revPBE gives alpha-Sr a V/N of 57.5 Å³ per atom. When it is measured, the volume is 56.32 Å³/atom (diffraction). DFT (PBEsol) gives HfMoSi (No. 156) an elastic-constant Debye temperature T_D of 280.4 K. r2SCAN+SOC gives MoTaC2 (No. 160) a calculated E_g of 0.00 eV. PW91 gives HfMoCO (P3m1) a density of states within about 0.2 eV of the Fermi energy of 0.424 states/eV per atom and a Fermi-surface average of v_F of 2.306 10⁵ m/s. GW (G₀W₀@PBE) predicts that zinc-blende BP (F-43m) has a calculated E_g of 1.92 eV. Measurements on it find a band gap of 2.0 eV (adamantine, 300 K). EAM (force field) predicts that D022 TiAl3 (at 9 GPa) (remark: doubtful: it relaxed to a cell whose proportions differ from the given one's by over 8%; without LO-TO splitting) has a highest Γ-point phonon frequency of 443 cm-1. DFT (r2SCAN) predicts that ZrSiC2 (No. 160) (at 10 GPa) has a volumetric strain of -5.347 %. DFT (PBEsol) predicts that LiMgAs (No. 216) (at 10 GPa) has a lowest optical phonon frequency at Γ (imaginary shown as negative) of 310.9 cm-1.